DFT results

[BEEF-vdW] Hf2Si (hafnium silicide) (I4/mcm): lowest q = 0 optical phonon frequency ν_opt (minus sign if imaginary) = 109.6 cm^-1
[MACE-MPA-0 (machine-learned potential)] stannite Cu2ZnSnSe4 (remark: without LO-TO splitting): top zone-centre optical mode = 211 cm^-1 [measured: Cu2ZnSnSe4 (I-4): highest zone-centre phonon = 236 cm⁻¹ (powder, Raman)]
[r²SCAN] RaSrS2 (radium strontium sulfide) (R-3m): mean atomic volume = 31.7 Å³/atom
[r²SCAN] SrCO3 (R3m): unit-cell parameter a = 5.132 Å, length of lattice vector c = 8.418 Å, mass per unit volume = 3.830 g cm⁻³, mean nearest-neighbor separation = 1.539 Å, smallest first-neighbour distance of strontium = 2.555 Å, maximum first-shell bond length around strontium = 2.720 Å [measured: SrCO3 (strontianite, Pnma): density = 3.7 g/cm³]